First-principles data

BaCa2Sn (Cmcm), (001) surface, 13.5 Å film by HSE03+SOC -> work function 2.43 eV
SrMg11Ni (C2/m), neutral magnesium vacancy defect (next to 12 Mg, 1 Ni and 1 Sr), 52-atom cell by HSE12 -> density of states within about 0.4 eV of the Fermi level 0.426 states/eV per atom
Ag4TeSe5 (I4/m) by r2SCAN+SOC -> density of states within about 0.2 eV of the Fermi level 0.485 states/eV per atom
Pt3Al2 (P63/mmc), (0001) surface, 13.0 Å film by HSE12 -> computed band gap 0.00 eV
ZrNb2WN4 (P3m1), tantalum-on-niobium substitution (site 1 of 2), 1 in 8 by DFT (r2SCAN) -> lattice constant a 2.976 Å, lattice constant c 11.27 Å, mean distance from the doped site to its 6 nearest neighbours 2.186 Å, change in volume per atom -0.036 %
Sc2CuS, thin (110)-oriented layer, about 10 Å thick (on the ordered crystal's own axes), with Lu for the outermost Sc by DFT (r2SCAN) -> density of states within about 0.2 eV of the Fermi level 0.653 states/eV per atom
Ba2ZnO3 (C2/c) by hybrid DFT (HSE06) -> lattice constant a 5.891 Å, lattice constant b 11.37 Å, lattice constant c 12.54 Å, density 6.149 g/cm³, mean distance to the nearest neighbour 2.209 Å, β of the conventional cell 93.28 ° [experiment: a = 5.833, b = 11.376, c = 12.585 Å (cell quoted from Z. Anorg. Allg. Chem. 612, on the paper's own axes)]
CrMn2Si (P4/mmm) by DFT (r2SCAN) -> density of states within about 0.4 eV of the Fermi level 0.636 states/eV per atom
LaBiFe2O6 (R32) by WC -> net moment 0.78 μB per atom
Nb3V4Sn2 (P-3m1), (11-20) surface, 6.7 Å film by hybrid DFT (HSE06) -> computed band gap 0.00 eV
KGeF2Cl (P21/m) by SevenNet-l3i5 (machine-learned potential) -> lowest optical phonon at the zone centre (negative if imaginary) 37.24 cm⁻¹
MnSnSb2O8 (Cmmm), neutral oxygen interstitial, 24-atom cell by hybrid DFT (HSE06) (remark: not the ground state) -> density of states within about 0.4 eV of the Fermi level 0.047 states/eV per atom, spin polarisation near the Fermi level 97.98 %, net spin moment of the cell 10 μB, largest spin moment on one atom 4.323 μB
IrRh2In3, (010) film, about 13 Å thick ({110} on the underlying cubic axes), with Ga for the outermost In by SG4 -> density of states within about 0.2 eV of the Fermi level 0.570 states/eV per atom
YBiO4 (P2/c), (001) face, 8.2 Å film by DFT (r2SCAN) -> computed band gap 1.60 eV
SnGe4SiN8 (I-4), aluminum-on-germanium substitution, 1 in 8 by DFT (r2SCAN) -> net spin moment of the cell 1 μB, largest spin moment on one atom 0.116 μB
Rb2RuCl4Br2 (I4/mmm), (100) face, 14.2 Å film by DFT (r2SCAN) -> largest spin moment on one atom 1.466 μB
RuNiCuAl3 (P3m1), neutral ruthenium vacancy defect, 36-atom cell, from the pure elements by DFT (r2SCAN) -> defect formation energy 1.24 eV
Au2Ga2Sn (P63/mmc) by DFT-PBEsol -> computed band gap 0.00 eV
MoPt6Ni5 (Cmmm) by PBEsol+DMFT -> largest lasting moment of a d shell in the paramagnet 0.349 μB, largest instantaneous moment of a d shell 1.778 μB
Rb2NaLaF6 (I4/m) by hybrid DFT (HSE06) -> computed band gap 8.37 eV
TaNb2CN2 (P-6m2), tungsten-on-niobium substitution (next to 3 C and 3 N), 1 in 16 by PET-MAD-S 1.6 (machine-learned potential) -> substitution energy 1.92 eV
YbCd2 (P63/mmc), neutral cadmium vacancy defect (12-fold site), 36-atom cell by DFT (r2SCAN) (remark: doubtful) -> density of states within about 0.4 eV of the Fermi level 3.669 states/eV per atom
Co2Ni3Cu2 (I4mm), (100) face, 3.7 Å film by DFT (r2SCAN) -> density of states within about 0.2 eV of the Fermi level 0.802 states/eV per atom, spin polarisation near the Fermi level -66.74 %, largest spin moment on one atom 2.138 μB
Mn2Fe5Co (P3m1) by DFT (LDA) -> density of states within about 0.4 eV of the Fermi level 1.315 states/eV per atom
BeZnSn2As4 (I-42m), (100) face, 8.7 Å film by DFT (LDA) (remark: doubtful: it includes the strain energy of another functional's geometry) -> surface energy 1.07 J/m²
Ca2Zn4Ga3Al (C222), lead-on-gallium substitution (5-fold site), 1 in 9 by DFT (r2SCAN) -> lattice constant a 5.892 Å, lattice constant b 5.903 Å, lattice constant c 11.06 Å, mean distance from the doped site to its 5 nearest neighbours 2.737 Å, change in volume per atom 2.481 %
SrMnRhGe2, thin (100)-oriented layer, about 8 Å thick, with Fe for the outermost Mn by DFT (r2SCAN) -> density of states within about 0.2 eV of the Fermi level 0.390 states/eV per atom, spin polarisation near the Fermi level 7.28 %, largest spin moment on one atom 3.638 μB
NaP2SbS6 (P21), germanium-on-phosphorus substitution (site 1 of 2), 1 in 8 by hybrid DFT (HSE06) -> substitution energy 1.25 eV
Ba2Ga3Si (P-6m2), (11-20) surface, 4.3 Å film by hybrid DFT (HSE06) (remark: doubtful: it includes the strain energy of another functional's geometry) -> surface energy 0.72 J/m²
HfAsP (P4/nmm), (100) face, 14.3 Å film by r2SCAN+SOC -> density of states within about 0.2 eV of the Fermi level 0.301 states/eV per atom
Pd3NiGa4 (R3) by r2SCAN+rVV10 -> energy of formation -0.58 eV per atom
Ge2Si3 (Cm), neutral germanium vacancy defect (site 4 of 4), 30-atom cell by DFT-PBEsol (remark: doubtful: it relaxed to a cell whose proportions differ from the given one's by over 8%) -> computed gap between filled and empty levels 0.000 eV